Calculated properties

r2SCAN+U gives brownmillerite Ca2CoAlO5 an enthalpy of formation of -2.8 eV atom⁻¹.

r2SCAN+rVV10 predicts that Gd3CTeBr2 (space group I4122, no. 98) has a magnetization M of 3.1 μ_B/atom.

r2SCAN+rVV10 predicts that Li4ScMgBi3 (space group R3m, no. 160) has a volume of 23 Å^3/atom.

DFT (r2SCAN) predicts that LiAgAs2S4 (space group P1, no. 1) has an enthalpy of formation of -0.4 eV atom⁻¹.

DFT (r2SCAN) gives TbScO3 (space group R-3, no. 148) a ρ of 6.37 g/cm^3 and an energy above the convex hull of competing phases of 64 meV per atom.

r2SCAN+rVV10 predicts that Sr4Zn2Sn3N8 (space group P-3m1, no. 164) has a r2SCAN product of volumetric thermal expansion coefficient and isothermal bulk modulus at room temperature of 4.03 MPa/K.

Experiment gives Co3S4 (Fd-3m) a density of 4.87 g/cm³ (spinel, X-ray density). DFT (r2SCAN) gives Co3S4 (space group Fd-3m, no. 227) a ρ of 4.81 g/cm^3, an energy above the convex hull of competing phases of -43 meV per atom and a cohesive energy E_c of 4.25 eV atom⁻¹.

As measured, Cs2Hg6S7 (P42nm) has a band gap of 1.64 eV (direct). hybrid DFT (HSE06) gives Cs2Hg6S7 (space group P42nm) a theoretical band-gap energy of 1.2 eV.

r2SCAN+rVV10 gives dehydroxylated pyrophyllite (Al2Si4O11) an enthalpy of formation of -3.1 eV atom⁻¹.

DFT (PBE) predicts that GdMnBr (space group P-3m1, no. 164) has a ρ of 6.07 g/cm^3, an energy above the convex hull of competing phases of 7 meV per atom, a cohesive energy E_c of 3.87 eV atom⁻¹ and a total density of states (TDOS) at E_F of 0.42 per eV per atom.

When BiTeBr (P3m1) is measured, the formation enthalpy is -127.2 kJ/mol, or -0.4394 eV/atom (298 K, from decomposition vapour pressure data). r2SCAN+rVV10 gives BiTeBr (space group Pnma, no. 62) an enthalpy of formation of -0.5 eV atom⁻¹.

DFT (PBE) gives LiSrP (space group P63/mmc, no. 194) a volume of 22 Å^3/atom.

DFT (PBE) predicts that LuB3O6 (space group Cc, no. 9) has a ρ of 6.00 g/cm^3 and a cohesive energy E_c of 6.74 eV atom⁻¹.

In the lab, Cu2MgO3 (Pmmn) shows an ordered moment of 0.32 μB (for Cu, very low temperature). DFT (r2SCAN) gives Cu2MgO3 (space group Pmmn, no. 59) a maximum magnetic moment on an individual atom of 0.56 μ_B, a saturation magnetization of 0.00 T and a lowest energy among non-FM spin configurations, referenced to FM of -115 meV per magnetic atom.

r2SCAN+rVV10 gives delafossite CuGaO2 an enthalpy of formation of -1.6 eV atom⁻¹.

r2SCAN+rVV10 gives ClF2 (space group P-1, no. 2) an enthalpy of formation of -0.6 eV atom⁻¹.

DFT (r2SCAN) predicts that LiFeS2 (space group R3m, no. 160) has a volume of 20 Å^3/atom.

r2SCAN+U gives KCrBr2F2 (space group P-62m, no. 189) an enthalpy of formation of -2.2 eV atom⁻¹.

DFT (r2SCAN) gives RbPt4Ge2 (space group R-3m) a ρ of 11.45 g/cm^3, a cohesive energy E_c of 4.90 eV atom⁻¹ and a total density of states (TDOS) at E_F of 0.35 per eV per atom.

DFT (r2SCAN) gives LiCu4FeO8 (space group F-43m) an enthalpy of formation of -1.0 eV atom⁻¹.

DFT (r2SCAN) gives K2Lu2MnO5 (space group P3m1) an enthalpy of formation of -2.8 eV atom⁻¹.

r2SCAN+rVV10 predicts that NaLi2Zn3P3 (space group R3m) has a ρ of 3.85 g/cm^3, an energy above the convex hull of competing phases of 103 meV per atom and a cohesive energy E_c of 2.73 eV atom⁻¹.

In the lab, HfW2 (Fd-3m) shows a volume of 18.16 Å³/atom (diffraction). DFT (PBE) gives C15 HfW2 a volume of 18 Å^3/atom.

Measurements on MnSe2 (Pa-3) find a volume of 22.02 Å³/atom (diffraction). DFT (r2SCAN) predicts that pyrite-type MnSe2 has a volume of 22 Å^3/atom.